First-principles data

Task: estimate the PBEsol result for orthorhombic NbMoSi2 [Imm2, No. 44].
Answer: atomic volume 16 Å³/atom

Task: estimate the MEAM (force field) result for cubic Mn3Co [Pm-3m, No. 221].
Answer: polycrystalline longitudinal elastic wave velocity v_l 5.288 km/s, polycrystalline shear wave velocity 2.451 km/s and Debye temperature from elastic constants 360.2 K

Task: estimate the SCAN+rVV10 result for tetragonal Rb2MnCl5Br [I4mm, No. 107].
Answer: electron effective mass m* 0.96 m0

Task: estimate the HSE06 result for monoclinic KHS (potassium hydrogen sulfide) [P21/m, No. 11] (biaxial ε_∥ = +2.4%, (001) plane).
Answer: calculated VBM–CBM gap 4.3 eV

Task: estimate the r²SCAN result for K2NiF4-type barium orthostannate (-1% uniaxial strain parallel to [110]).
Answer: cell parameter a 4.142 Å, lattice constant c 13.35 Å, density 6.631 g/cm³, avg. NN distance r_NN 2.236 Å, shortest center-to-vertex distance in the Sn coordination polyhedron 2.071 Å and d_max from Sn to its first coordination shell 2.071 Å
As measured, Ba2SnO4 (I4/mmm) has a density of 6.4 g/cm³ (nanostructure, experimental, nanocrystalline powder, hydrostatic in toluene). As measured, unstrained Ba2SnO4 (K2MgF4 type, I4/mmm) has a = 4.14, c = 13.295 Å.

Q: What does GW (G0W0@PBEsol) give for Ba2AlTaO6 [Fm-3m] (at 10 GPa)?
A: The calculated VBM–CBM gap is 5.4 eV.

Task: estimate the PBEsol result for LaRu2Si2N [I4/mmm] (-3% uniaxial strain along [110]) (remark: without LO-TO splitting).
Answer: highest optical phonon frequency at Γ 973 1/cm

Task: estimate the HSE06 result for hexagonal TiWRuC [P-6m2, No. 187].
Answer: atomic volume 12 Å³/atom

Q: What does r²SCAN+D3(BJ) give for tetragonal LiBSe2 [I-42d, No. 122] (under 3 GPa pressure) (remark: without LO-TO splitting)?
A: The highest optical phonon frequency at Γ is 639 1/cm.

Q: What does PBEsol give for trigonal K2SnF6 (potassium hexafluorostannate) [P-31m, No. 162]?
A: The atomic volume is 18 Å³/atom.

Q: What does HSE06 give for orthorhombic ordered Ga0.5In0.5N [Pmn21, No. 31]?
A: The calculated minimum direct band gap is 1.400 eV.
When Ga0.5In0.5N (alloy, wurtzite, P63mc) is measured, the band gap is 1.75 eV (film, 295 K, optical absorption).

Q: What does PBEsol give for hexagonal Mg3Ca [P63/mmc, No. 194]?
A: The atomic volume is 26 Å³/atom.

Q: What does r²SCAN give for MgSe [P42/mnm] (+1.6% biaxial strain in the (100) plane)?
A: The lowest ω_opt(Γ) (< 0 if imaginary) is 32.21 1/cm, the mean clamped-ion dielectric constant is 4.114 and the isotropically averaged refractive index n(λ → ∞) is 2.028.
Experiment gives unstrained MgSe (rock salt, Fm-3m) a refractive index of 2.44 (at 589 nm). Experiment gives unstrained MgSe (rock-salt, Fm-3m) an electronic permittivity of 5.95.

Task: estimate the LDA result for Cs2MoOF5 [I4mm] (-3.6% biaxial strain in the (001) plane, other dimensions held).
Answer: maximum local spin moment 0.812 μB, energy difference ΔE with respect to the unstrained lattice 10.31 meV per atom and direction-averaged in-plane stress σ_ip (positive for tension) -2.775 GPa

Task: estimate the PBEsol result for rhombohedral ordered HgS0.2Se0.8 [R3m, No. 160].
Answer: Hill shear modulus 14.38 GPa, Young's modulus (Voigt–Reuss–Hill average) 39.57 GPa, C11 77.39 GPa, C12 42.75 GPa, C13 37.96 GPa and C33 83.65 GPa

Task: estimate the HSE06 result for rhombohedral Sc2Co3Pt [R-3m, No. 166] (remark: without LO-TO splitting).
Answer: highest optical phonon frequency at Γ 334 1/cm

Task: estimate the sX-LDA result for trigonal LiYS2 [P-3m1, No. 164].
Answer: calculated VBM–CBM gap 2.3 eV

Q: What does PET-OMat-S (machine-learned potential) give for rhombohedral TaMo2N3 [R32, No. 155]?
A: The atomic volume is 10 Å³/atom.

Q: What does r²SCAN give for orthorhombic Ga4N3As [Pmm2, No. 25]?
A: The atomic volume is 14 Å³/atom.

Task: estimate the r²SCAN result for PbZn4Te3Se2 [C2/m].
Answer: lowest ω_opt(Γ) (< 0 if imaginary) -77.98 1/cm

Q: What does HSE03 give for hexagonal PtCu2Sn2 [P-6m2, No. 187]?
A: The density of states N(E) averaged over approximately E_F ± 0.2 eV is 0.241 states/eV per atom.

Q: What does PET-OMAD-S (machine-learned potential) give for Ta2Co [I4/mcm] (-2% biaxial strain in the (001) plane) (remark: without LO-TO splitting)?
A: The highest optical phonon frequency at Γ is 287 1/cm.

Q: What does M06-SX give for monoclinic Na2SnZrSe2S2 [P2/m, No. 10]?
A: The calculated VBM–CBM gap is 0.4 eV.

Q: What does SevenNet-l3i5 (machine-learned potential) give for monoclinic TiO2 (titanium dioxide) [C2/m, No. 12]?
A: The formation enthalpy is -3.0 eV per atom.
As measured, TiO2 (phase not stated) has a formation enthalpy of -939.7 kJ/mol (298.15 K).

Q: What does r²SCAN give for Zn3Te2O [Cmc21]?
A: The formation enthalpy is -0.8 eV per atom.

Task: estimate the PET-OMat-S (machine-learned potential) result for tetragonal BaTiNiAs2 [I-4m2, No. 119].
Answer: C44 33.25 GPa, Voigt-Reuss-Hill Poisson ratio ν_VRH 0.288, polycrystalline longitudinal elastic wave velocity v_l 4.115 km/s, polycrystalline shear wave velocity 2.246 km/s and Debye temperature from elastic constants 265.8 K

Q: What does HSE06 give for triclinic Te2O2I7Br [P1, No. 1]?
A: The calculated minimum direct band gap is 2.151 eV.

Task: estimate the Stillinger-Weber (force field) result for Zn2Cd2SSe2Te [P1].
Answer: incompressibility 63 GPa

Q: What does BLYP give for tetragonal RuNiSi2 [P4mm, No. 99]?
A: The formation enthalpy is -0.3 eV per atom.

Q: What does MACE-MPA-0 (machine-learned potential) give for orthorhombic KBaTi2O6 [Pmm2, No. 25]?
A: The atomic volume is 13 Å³/atom.

Q: What does r²SCAN+rVV10 give for hexagonal Ti4GeC2S [P-6m2, No. 187] (same cell size and shape as Hf4GeC2S)?
A: The density of states N(E) averaged over approximately E_F ± 0.2 eV is 0.490 states/eV per atom.

Q: What does MS0 give for rhombohedral LuCuO2 [R-3m, No. 166]?
A: The formation enthalpy is -2.5 eV per atom.